According to HISS, a (110) film of BaSrIn (about 14 Å thick, with Ca for the outermost Ba) has a calculated band gap of 0.00 eV.
According to hybrid DFT (HSE06), the (100) face of ordered AgCl0.5Br0.5 (No. 42) (thickness t = 16.8 Å) has a calculated band gap of 2.90 eV.
According to DFT (PBEsol), the (110) face of N5TaY4 (No. 79) (thickness t = 10.5 Å) has a calculated band gap of 0.00 eV.
According to PBEsol0, Ga4NbO16P2V (No. 82) has a calculated band gap of 6.32 eV.
At the hybrid DFT (HSE06) level, ordered ZnS0.75Te0.25 (No. 8) shows a calculated band gap of 1.26 eV.
At the hybrid DFT (HSE06) level, a (100)-oriented film of AuBr3K (thickness ≈ 11 Å, indices referred to the ordered cell, Cl substituted for the outermost Br) shows a calculated band gap of 0.75 eV.
According to DFT (r2SCAN), the (11-20) surface of RbLiSnCl6 (P312) (9.7 Å film) has a calculated band gap of 1.79 eV.
At the DFT (r2SCAN) level, LaAuIn3 (Fmm2) shows a calculated band gap of 0.00 eV.
At the r²SCAN+SOC level, the (001) face of Au4Cu2Zn3 (No. 12) (thickness t = 17.7 Å) shows a calculated band gap of 0.00 eV.
At the hybrid DFT (HSE06) level, MoAl3Cu2 (Imm2) shows a calculated band gap of 0.00 eV.
At the hybrid DFT (HSE06) level, CuMo4Nb5 (No. 123) shows a calculated band gap of 0.00 eV.
According to vdW-DF, the (100) face of Cd2MgSSe2 (No. 44) (thickness t = 12.6 Å) has a calculated band gap of 1.97 eV.
According to HSE12s, MoO4Sm (No. 141) (remark: doubtful) has a calculated band gap of 1.24 eV.
At the DD-r²SCANH level, RbTl3Ta2S2Br10 (Pmm2) shows a calculated band gap of 3.28 eV.
At the LAK level, the (110) face of zincblende BeO (thickness t = 13.4 Å) shows a calculated band gap of 6.52 eV. Measurements on bulk BeO (wurtzite, P63mc) find a band gap of 10.59 eV.
At the DFT (PBEsol) level, the (001) face of AgScTe2 (No. 113) (thickness t = 13.7 Å) shows a calculated band gap of 0.83 eV.
According to DFT (r2SCAN), AlB7Sb8 (No. 44) has a calculated band gap of 0.46 eV.
At the DFT (PBEsol) level, the (111) face of NNi8 (No. 225) (thickness t = 4.1 Å) shows a calculated band gap of 0.00 eV.
According to HISS+SOC, the (001) face of PtS2 (No. 227) (thickness t = 7.5 Å) has a calculated band gap of 1.04 eV. In the lab, bulk PtS2 (P-3m1) shows a band gap of 0.95 eV.
According to HISS, the (0001) face of Ir (No. 166) (thickness t = 13.3 Å) has a calculated band gap of 0.00 eV. In the lab, bulk Ir (Fm-3m) shows a band gap of 0 eV (a metal, no gap).
According to HISS, the (11-20) face of BiCl6Li2Rb (No. 148) (thickness t = 9.9 Å) (remark: doubtful: the cell's symmetry or starting geometry may have kept it from a lower structure) has a calculated band gap of 4.80 eV.
At the DFT (LDA) level, Hg2MgSSe5Zn3 (No. 8) shows a calculated band gap of 0.57 eV.
At the hybrid DFT (HSE06) level, the (11-20) face of BiCuSr (No. 194) (thickness t = 6.9 Å) shows a calculated band gap of 0.49 eV.
At the hybrid DFT (HSE06) level, the (100) face of AlBaSi2Zn (No. 119) (thickness t = 6.7 Å) shows a calculated band gap of 0.00 eV.